Computed values

cubic Laves phase LaRh2; r2SCAN+D3; cell parameter a 7.609 Å [measured: a = 7.646 Å (C15, X-ray diffraction)]
barium ruthenium oxide Ba4Ru3O10 (Cmce); vdW-DF2; modulus of elasticity in shear (isotropic) 38.8 GPa; polycrystalline Young's modulus E 102 GPa; polycrystalline Poisson's ratio ν 0.315; c11 154 GPa; c12 65.7 GPa; c13 56.4 GPa
monoclinic Ga2S3 (Cc); DFT (LDA); E_f -0.70 eV atom⁻¹ [measured: formation enthalpy -516 kJ/mol, or -1.07 eV/atom (298 K, thermochemical tables)]
Ba2YCu3O7 (yttrium barium copper oxide) (Pmmm); vdW-DF-cx; net magnetic moment μ 0.00 μB per atom
lithium tungstate-I; SCAN; E_f -2.43 eV atom⁻¹ [measured: formation enthalpy -2.373 eV/atom]
CdCl2-type nickel iodide, r2SCAN+U+rVV10 relaxed structure; hybrid DFT (HSE06) (remark: on the structure from r²SCAN+U+rVV10, of the electrons alone, at long wavelengths); refractive index 2.35; birefringence δ 0.323
Ni-Mn-In compound Ni2MnIn (Fm-3m); DFT (PBE); average volume per atom 13.9 Å3/atom [measured: volume 13.96 Å³/atom (diffraction)]
tungsten oxide W10O29 (P2/m); DFT (r2SCAN); E_f -2.31 eV atom⁻¹ [measured: formation enthalpy -16200 kJ/mol for W20O58 (monoclinic)]
orthorhombic palladium disulfide; revTPSS; E_f -0.19 eV atom⁻¹ [measured: formation enthalpy -0.28 eV/atom (298 K, thermochemical tables)]
YNi2B2C (I4/mmm); r2SCAN+D4; c33 288 GPa; c44 68.7 GPa; c66 143 GPa [measured: C33 261 GPa (300 K, ultrasound), C44 64.3 GPa (77 K, ultrasonic phase method), C66 140 GPa (77 K, ultrasonic phase method)]
LiZnN (lithium zinc nitride) (F-43m); HSEsol; cell parameter a 4.822 Å [measured: a = 4.89 Å (C1 type, ordered)]
L12 ScRh3; rVV10; E_f -0.62 eV atom⁻¹ [measured: formation enthalpy -206.8 kJ/mol (powder, direct synthesis calorimetry)]
MnWO4 (manganese tungstate) (P2/c), lattice parameters and atomic positions from r2SCAN+D3; hybrid DFT (HSE06) (remark: on the structure from r²SCAN+D3, of the electrons alone, at long wavelengths); refractive index 2.23; birefringence δ 0.158 [measured: refractive index 2.22 (huebnerite, at 589 nm), size of the birefringence 0.13 (hübnerite, single crystal, at 589 nm)]
CeNi2Al3 (P6/mmm); DFT (r2SCAN); average volume per atom 16.1 Å3/atom
CsCl-type CsBr (Pm-3m); DFT (PBE); highest vibrational frequency at Γ including longitudinal-transverse optical splitting 99.6 cm-1; ω_LO(q → 0) 99.6 cm-1 [measured: zone-centre LO phonon 114 cm⁻¹]
chalcopyrite CuGaSe2 (I-42d); r2SCAN+rVV10; B_0 73 GPa [measured: bulk modulus 71 GPa (chalcopyrite)]